Ga3Al2As5 (I-4m2) was studied in r2SCAN, where its unit-cell parameter a equals 4.014 Å, its c equals 28.30 Å, its density equals 4.645 g/cm^3, its average nearest-neighbor distance equals 2.454 Å, its shortest Al nearest-neighbour distance equals 2.454 Å and its longest Al bond length in the first coordination shell equals 2.457 Å.
Within r2SCAN, Ge3SnC4 (Pm) is found to have a unit-cell parameter a of 4.760 Å, a cell length b of 2.923 Å, a c of 8.185 Å, a density of 5.625 g/cm^3, an average nearest-neighbor distance of 1.821 Å and a β angle of the conventional unit cell of 94.33 deg.
beta-KrF2 (2 GPa) was studied in HSE06+D3, where its unit-cell parameter a equals 4.465 Å, its c equals 5.585 Å, its density equals 3.633 g/cm^3, its average nearest-neighbor distance equals 1.871 Å, its shortest Kr nearest-neighbour distance equals 1.871 Å and its longest Kr bond length in the first coordination shell equals 1.871 Å. Experiment gives KrF2 (P42/mnm) at ambient pressure a = 4.585, c = 5.827 Å (193 K). Experiment gives KrF2 (solid) at ambient pressure a density of 3.24 g/cm³ (tetragonal, calculated from lattice constants, X-ray).
Within HSE06, Bi2GaS4Cl (C2/m) (1.5 GPa) is found to have a unit-cell parameter a of 12.02 Å, a cell length b of 3.804 Å, a c of 9.004 Å, a density of 5.963 g/cm^3, an average nearest-neighbor distance of 2.565 Å and an average nearest-neighbor distance at the 6-coordinate Ga site of 2.485 Å.
Within PBEsol, HgTe (P63/mmc) (0.5 GPa) (remark: doubtful: the k-mesh, or the interpolation on it, may be too coarse) is found to have a unit-cell parameter a of 4.844 Å, a c of 6.515 Å, an average nearest-neighbor distance of 2.797 Å, a shortest Te nearest-neighbour distance of 2.797 Å and a longest Te bond length in the first coordination shell of 2.797 Å.
Within r²SCAN+D3(BJ), C6H6S6 (P21/c) is found to have a unit-cell parameter a of 8.032 Å, a cell length b of 6.023 Å, a c of 10.15 Å, a density of 1.882 g/cm^3, an average nearest-neighbor distance of 1.314 Å and a β angle of the conventional unit cell of 103.6 deg. In the lab, it shows a = 8.111, b = 6.146, c = 10.242 Å (293 K, X-ray diffraction, on the paper's own axes).
Within PBEsol, InGeSb (Cm) is found to have a unit-cell parameter a of 6.373 Å, a cell length b of 5.669 Å, a c of 8.219 Å, a density of 7.113 g/cm^3, an average nearest-neighbor distance of 2.811 Å and a β angle of the conventional unit cell of 103.5 deg.
Within r2SCAN, Nb4O5 (P42/nmc) ((110) in-plane biaxial strain of -0.8%) is found to have a unit-cell parameter a of 6.655 Å, a c of 4.772 Å, a density of 7.098 g/cm^3, an average nearest-neighbor distance of 2.087 Å, a shortest O nearest-neighbour distance of 2.073 Å and a longest O bond length in the first coordination shell of 2.197 Å. In the lab, unstrained Nb4O5 (P42/nmc) shows a = 6.651, c = 4.814 Å (diffraction).
In4SiO8 (C2/m) (4 GPa) was studied in r2SCAN, where its unit-cell parameter a equals 12.79 Å, its cell length b equals 3.143 Å, its c equals 9.985 Å, its density equals 6.361 g/cm^3, its average nearest-neighbor distance equals 1.954 Å and its shortest Si nearest-neighbour distance equals 1.696 Å.
LaYAl2O6 (Imm2) was studied in r2SCAN, where its unit-cell parameter a equals 5.297 Å, its cell length b equals 7.481 Å, its c equals 5.318 Å, its density equals 5.954 g/cm^3, its average nearest-neighbor distance equals 1.983 Å and its shortest La nearest-neighbour distance equals 2.362 Å.
C16Co3CrNO14 (P21/m) was studied in r²SCAN+rVV10, where its unit-cell parameter a equals 8.656 Å, its cell length b equals 10.51 Å, its c equals 11.41 Å, its density equals 2.109 g/cm^3, its average nearest-neighbor distance equals 1.224 Å and its β angle of the conventional unit cell equals 90.31 deg.
ilmenite ZnSnO3 (-1% strain applied along the [0001] axis) was studied in r2SCAN, where its unit-cell parameter a equals 5.322 Å, its c equals 13.94 Å, its density equals 6.766 g/cm^3, its average nearest-neighbor distance equals 2.032 Å, its shortest Zn nearest-neighbour distance equals 2.030 Å and its longest Zn bond length in the first coordination shell equals 2.287 Å. Experiment gives unstrained ZnSnO3 (R-3) a = 5.284, c = 14.091 Å (powder, X-ray diffraction).
NbW3S4Se4 (Imm2) (+1% strain applied along the [001] axis) was studied in r²SCAN+D3(BJ), where its unit-cell parameter a equals 3.266 Å, its cell length b equals 25.35 Å, its c equals 5.722 Å, its density equals 7.632 g/cm^3, its average nearest-neighbor distance equals 2.459 Å and its shortest Nb nearest-neighbour distance equals 2.446 Å.
C7H6N4S (P-1) (1.5 GPa) was studied in r²SCAN+D3(BJ), where its unit-cell parameter a equals 3.650 Å, its cell length b equals 8.419 Å, its c equals 11.43 Å, its density equals 1.700 g/cm^3, its average nearest-neighbor distance equals 1.227 Å and its shortest C nearest-neighbour distance equals 1.086 Å.
Fe5Co2Pd (I-4m2) was studied in PBEsol, where its unit-cell parameter a equals 3.995 Å, its c equals 11.73 Å, its density equals 8.931 g/cm^3, its average nearest-neighbor distance equals 2.446 Å, its shortest Pd nearest-neighbour distance equals 2.515 Å and its longest Pd bond length in the first coordination shell equals 2.939 Å.
Ag7In (Fm-3m) was studied in r2SCAN, where its unit-cell parameter a equals 8.289 Å, its density equals 10.14 g/cm^3 and its average nearest-neighbor distance equals 2.931 Å.
Within r2SCAN, PtAuF6 (R-3) (4 GPa) is found to have a unit-cell parameter a of 4.947 Å, a density of 8.215 g/cm^3 and an average nearest-neighbor distance of 1.981 Å.
Within r2SCAN, Sr3B2O6 (R-3c) is found to have a unit-cell parameter a of 9.075 Å, a c of 12.52 Å, a density of 4.244 g/cm^3 and an average nearest-neighbor distance of 1.693 Å. Experimentally, Sr3B2O6 (R-3c) has a = 9.043, c = 12.566 Å (diffraction).
Within r2SCAN, SrLaVO4 (Cmmm) is found to have a unit-cell parameter a of 5.463 Å, a cell length b of 12.57 Å, a c of 5.506 Å, a density of 5.998 g/cm^3, an average nearest-neighbor distance of 2.113 Å and a closest interatomic contact involving vanadium of 1.926 Å.
Within HSE06, Na2H4InO4Cl (P4/nmm) is found to have a unit-cell parameter a of 7.874 Å, a c of 5.204 Å, a density of 2.721 g/cm^3 and an average nearest-neighbor distance of 1.410 Å.
TiMnTe4 (C2/m) ((100) in-plane biaxial strain of +1.6%) was studied in r²SCAN+rVV10, where its unit-cell parameter a equals 14.23 Å, its cell length b equals 3.915 Å, its c equals 6.714 Å, its density equals 6.158 g/cm^3, its average nearest-neighbor distance equals 2.744 Å and its shortest Mn nearest-neighbour distance equals 2.734 Å.
Within r2SCAN, Cu3AgNb4O12 (P1) (7.5 GPa) is found to have a unit-cell parameter a of 5.159 Å, a cell length b of 5.561 Å, a c of 7.628 Å, a density of 6.557 g/cm^3, an average nearest-neighbor distance of 1.927 Å and a shortest O nearest-neighbour distance of 1.869 Å.
CdAl4P4Se (R3m) was studied in HSE06, where its unit-cell parameter a equals 3.920 Å, its c equals 49.11 Å, its density equals 3.227 g/cm^3 and its average nearest-neighbor distance equals 2.394 Å.
TiTaCu5Pt (Pmm2) was studied in r2SCAN, where its unit-cell parameter a equals 2.675 Å, its cell length b equals 4.397 Å, its c equals 9.246 Å, its density equals 11.33 g/cm^3, its average nearest-neighbor distance equals 2.629 Å and its shortest Ta nearest-neighbour distance equals 2.664 Å.